With PBEsol, we obtain for rhombohedral Fe₂Zr₂AsI [No. 160] (5 GPa) a cell volume per atom of 16.9 Å^3/atom.
Calculations on rhombohedral Co₃Pd₂Ni₂ intermetallic [No. 160] with rVV10 yield a computed VBM–CBM gap of 0.00 eV.
With r²SCAN+D3(BJ), we obtain for rhombohedral Mg₂CaHgO₄ (magnesium calcium mercury oxide) [No. 160] (15 GPa) a CBM effective mass of 0.50 m0.
Calculations on trigonal TiS₂ (titanium disulphide) [No. 164] ((0001) biaxial strain, ε = +2.4%) with PBE+D3(BJ) (remark: without LO-TO splitting) yield a highest-frequency Γ mode without LO–TO splitting of 361 cm⁻¹.
With PET-OMat-S (machine-learned potential), we obtain for cubic caesium tin bromide [No. 221] (under uniaxial strain of +1% in the [110] direction) (remark: without LO-TO splitting) a highest-frequency Γ mode without LO–TO splitting of 55 cm⁻¹.
Calculations on orthorhombic La₂WMoN₆ (lanthanum tungsten molybdenum nitride) [No. 25] with PBE yield a longest center-to-vertex distance in the N coordination polyhedron of 2.014 Å.
Calculations on tetragonal tungstic oxide [No. 129] (uniaxial ε_[001] = +2.25%, ε⊥ = 0) with r²SCAN+rVV10 (remark: doubtful) yield a CBM effective mass of 0.26 m0. As measured, unstrained WO3 (P21/c) has an electron mass of 0.9 m_e (298 K, approximate value).
With Stillinger-Weber (force field), we obtain for 10H-zinc(II) sulfide [No. 186] (under uniaxial strain of +3% in the [112̄0] direction) a cell volume per atom of 19.9 Å^3/atom. As measured, unstrained ZnS (10-layer polytype, P63mc) has a volume of 19.76 Å³/atom (diffraction).
Calculations on Hf3ZrO8 [P-42m] (-0.5% biaxial strain in the (001) plane) with PW91 yield a computed VBM–CBM gap of 4.46 eV.
Calculations on trigonal GeSi₅ [No. 156] with r2SCAN yield a polycrystalline shear modulus in the Voigt-Reuss-Hill approximation of 67.08 GPa, an aggregate Young's modulus Y (VRH) of 162.2 GPa, a c11 of 190.3 GPa, a c12 of 49.15 GPa and a c13 of 39.35 GPa.
Calculations on monoclinic SnHfS₂Se₂ [No. 10] with LDA yield a cell volume per atom of 22.8 Å^3/atom.
Calculations on orthorhombic Rb₂S₃ (dirubidium trisulfide) [No. 36] ((100) biaxial strain, ε = +0.5%) with PBE yield a hole eff. mass (directional harmonic avg.) of 3.405 m0, a strain energy per atom of 0.098 meV atom⁻¹ and a mean in-plane stress σ∥ (positive = tensile) of 0.103 GPa.
With PBE, we obtain for monoclinic Ge₃Si₃N₈ [No. 9] ((001) biaxial strain, ε = +1.2%) a cell volume per atom of 11.9 Å^3/atom.
Calculations on orthorhombic NiPdSi₂ (nickel palladium silicide) [No. 31] with PBE yield a density of states within about 0.2 eV of the Fermi energy of 0.308 states/eV per atom.
Calculations on cubic perovskite silver tantalate ((001) biaxial strain, ε = -1%) with PBE yield a computed VBM–CBM gap of 1.78 eV.
With LDA, we obtain for hexagonal In₂CdGeO₆ [No. 187] (at the lattice parameters of CuIn₂GeO₆) a density of states within about 0.2 eV of the Fermi energy of 0.076 states/eV per atom.
With PBEsol, we obtain for tetragonal BiAlSb₂ (bismuth aluminum antimonide) [No. 115] (remark: without LO-TO splitting) a highest-frequency Γ mode without LO–TO splitting of 281 cm⁻¹.
With HSE06@PBE, we obtain for wurtzite zinc monoselenide [No. 186] (under uniaxial strain of +0.8% in the [0001] direction) a computed minimum direct band gap of 2.104 eV. When unstrained ZnSe (wurtzite, P63mc) is measured, the band gap is 2.83 eV.
With SevenNet-0+D3(BJ) (machine-learned potential), we obtain for tetragonal InGaAl₂N₄ (indium gallium aluminum nitride) [No. 111] a formation energy of -0.87 eV atom⁻¹.
With PBE, we obtain for α-trisilicon tetranitride [No. 159] ((0001) biaxial strain, ε = +0.75%) a computed VBM–CBM gap of 4.52 eV. Experiment gives unstrained Si3N4 (P31c) an optical gap of 5.6 eV (powder, diffuse reflectance edge).
With r2SCAN, we obtain for triclinic HgMgAg₂As₂S₆ [No. 1] (under uniaxial strain of +1.5% in the [100] direction) a strain energy per atom of 0.819 meV atom⁻¹ and a uniaxial stress (+ tensile, − compressive) of 0.826 GPa.
With PET-MAD-S 1.6 (machine-learned potential), we obtain for hexagonal gallium mononitride ((0001) biaxial strain, ε = +1%) (remark: without LO-TO splitting) a highest-frequency Γ mode without LO–TO splitting of 674 cm⁻¹. In the lab, unstrained GaN (P63mc) shows a highest zone-centre phonon of 692 cm⁻¹ (300 K, inelastic x-ray scattering).
Calculations on HS [Fm-3m] with rev-vdW-DF2 yield a density of states within about 0.2 eV of the Fermi energy of 0.471 states/eV per atom, a mean Fermi velocity ⟨vF⟩ of 8.630 10⁵ m/s and an energy relative to the P41212 phase of 1133 meV atom⁻¹.
Calculations on tetragonal Pb₂HfZrO₆ (lead hafnium zirconium oxide) [No. 123] with r2SCAN (remark: doubtful) yield a hole eff. mass (directional harmonic avg.) of 1.643 m0.
Calculations on monoclinic Pt₃Co₅Si₈ (platinum cobalt silicide) [No. 8] with PET-OMat-S (machine-learned potential) yield a cell volume per atom of 13.1 Å^3/atom.
With PBEsol, we obtain for TlSe-type InGaSe2 [I4/mcm] (remark: doubtful: it includes the strain energy of another functional's geometry) an energy relative to the Cm phase of 20.27 meV atom⁻¹.
Calculations on hexagonal Ti₄MoN₅ (titanium molybdenum nitride) [No. 187] with PBEsol yield a cell volume per atom of 9.6 Å^3/atom.
Calculations on monoclinic Zr₃VS₂Se₆ [No. 6] with PBE+D3(BJ) yield a cell volume per atom of 22.4 Å^3/atom.
With PBE, we obtain for rhombohedral CuFeSn₂O₆ (copper iron tin oxide) [No. 146] a ρ of 6.274 g/cm^3, an average nearest-neighbor distance of 2.033 Å, a unit cell dimension a of 5.381 Å, a cell length c of 14.34 Å and an average distance from the Sn site to its 6 nearest neighbors of 2.111 Å.
Calculations on orthorhombic BeGeCTe [No. 24] (uniaxial ε_[100] = -2.4%, ε⊥ = 0) with r2SCAN yield a density of states within about 0.2 eV of the Fermi energy of 0.104 states/eV per atom, a strain energy per atom of 4.892 meV atom⁻¹ and a uniaxial stress (+ tensile, − compressive) of -3.752 GPa.
Calculations on trigonal Ge₃Si [No. 156] with PBEsol yield a cell volume per atom of 22.1 Å^3/atom.
With HSE06@PBE, we obtain for monoclinic GaAlO₃ (gallium aluminum oxide) [No. 8] (+1.6% biaxial (001) strain at constant perpendicular cell length) a computed minimum direct band gap of 4.567 eV. In the lab, GaAlO3 (alloy, R-3c) shows a band gap of 6.45 eV (film, XPS energy-loss onset).